Crystal, Symmetry, measured, Theory, Computed largest gap near EF [eV], Computed highest occupied to lowest unoccupied eigenvalue gap [eV]
BaSrZnAs₂ (barium strontium zinc arsenide), No. 36, -, HISS, 1.397, 1.397
Na3AlF6, P21/c, -, WC, 6.881, 6.881
scheelite NbYO₄, -, NbYO4 (C2/c): band gap = 4.4 eV (transmittance), HSE06, 5.576, 5.576
BaSnO₃ (barium tin oxide), No. 148, BaSnO3 (Pm-3m): band gap = 3.0 eV, HSE06, 4.416, 4.416